First-principles data

Q: What does BEEF-vdW give for Mn₂Ag₃ in I4/mmm (remark: not the ground state; doubtful: it includes the strain energy of another functional's geometry)?
A: The energy of formation is 0.23 eV per atom.

Task: estimate the HSE06+D3(BJ) result for O in P4₁2₁2.
Answer: volume 19.2 Å³ per atom

Q: What does rMS-RPBEl give for In₃GaPAs₃ in P3m1 ((0001) biaxial strain, ε = -1.5%)?
A: The volume is 26.4 Å³ per atom.

Task: estimate the HSE06+D3(BJ) result for ZrTiSe₄ in C2.
Answer: calculated band gap 0.53 eV

Q: What does HSE06+D3(BJ) give for γ-SeO2 in Pmc21 (-3% biaxial strain in the (001) plane, other dimensions held)?
A: The calculated band gap is 5.20 eV.

Q: What does r2SCAN give for Heusler MnCo₂Ge?
A: The volume is 11.5 Å³ per atom.

Q: What does LDA give for MgMoN2 in P63/mmc (+1% uniaxial strain along [11-20])?
A: The volume is 9.4 Å³ per atom.
Measurements on unstrained MgMoN2 (P63/mmc) find a volume of 9.68 Å³/atom (298 K, diffraction).

Q: What does mBJ give for Sn₃GeTe₄ in P2/c (uniaxial [001] strain of +3%, laterally clamped)?
A: The calculated band gap is 0.27 eV.

Q: What does HSE06 give for ZrRuSi in P6̄2m (under uniaxial strain of +4.5% in the [112̄0] direction)?
A: The calculated band gap is 0.00 eV.
In the lab, unstrained ZrRuSi (Fe2P type, P-62m) shows a band gap of 0 eV (a metal, no gap).

Task: estimate the rev-vdW-DF2 result for NdS₃ in Cmcm.
Answer: longest distance from Nd to its first shell of neighbours 2.958 Å

Q: What does r2SCAN+D3(BJ) give for NaHO in P4/nmm?
A: The energy of formation is -1.48 eV per atom.
In the lab, NaHO (rhombic, Cmcm) shows a formation enthalpy of -425 kJ/mol (298 K).

Task: estimate the B1WC result for AuAgS₄ in P2/c ((001) biaxial strain, ε = +2%).
Answer: calculated smallest direct gap 1.831 eV

Q: What does r2SCAN give for Cs₄Li₃AgTi₂Te₈ in C2 ((001) biaxial strain, ε = +2%)?
A: The longest distance from Te to its first shell of neighbours is 2.839 Å and the strain normal to the (001) plane is -1.660 %.

Q: What does PBEsol+DMFT give for Mo₄Cr₃WMn₄Al₄ in P4̄3m?
A: The calculated band gap is 0.00 eV.

Task: estimate the r2SCAN result for Cu₂Co₂In₃Sn in Pmm2.
Answer: density 8.583 g/cm³, mean distance to the nearest neighbour 2.592 Å, lattice constant a 3.428 Å, lattice constant b 4.049 Å and lattice constant c 9.869 Å

Q: What does r2SCAN give for Fe₂As₂O₇ in P2₁/c (remark: doubtful: it includes the strain energy of another functional's geometry)?
A: The energy of formation is -1.36 eV per atom.

Task: estimate the SCAN+rVV10 result for B2 NiMn in Pm3̄m.
Answer: volume 12.2 Å³ per atom
Experimentally, it has a volume of 13.23 Å³/atom (diffraction).

Task: estimate the SevenNet-0 (machine-learned potential) result for Sr₂Pd₄ZnGe₃ in P4̄m2.
Answer: shear modulus (Hill average) 14.08 GPa, Young's modulus (Hill average) 39.98 GPa, elastic constant C11 104.7 GPa, elastic constant C12 58.09 GPa, elastic constant C13 81.88 GPa and elastic constant C33 109.5 GPa

Q: What does MACE-MPA-0 (machine-learned potential) give for Ga₄AlAs₅ in I4̄?
A: The elastic Debye temperature is 307.4 K.

Task: estimate the r2SCAN+rVV10 result for Rb₃TaTe₄ in I4̄3m (ε_biax = +3.6% in the (001) plane, all other strains zero).
Answer: calculated smallest direct gap 1.672 eV

Q: What does LDA give for Y₂GaAlN₄ in C2/m (under uniaxial strain of -1% in the [010] direction)?
A: The calculated band gap is 0.97 eV.

Q: What does r2SCAN+D3(BJ) give for C3H3N3S3 in P-1 (at 2 GPa)?
A: The lowest optical phonon at the zone centre (negative if imaginary) is 24.93 cm⁻¹.

Q: What does HSE06 give for ZrNb₂AlC₂ in P6₃/mmc?
A: The density of states within about 0.4 eV of the Fermi level is 0.233 states/eV per atom.

Q: What does r2SCAN give for NaAgC₂N₂ in R3̄m?
A: The lattice constant a is 3.602 Å, the lattice constant c is 27.31 Å, the density is 2.969 g/cm³ and the mean distance to the nearest neighbour is 1.529 Å.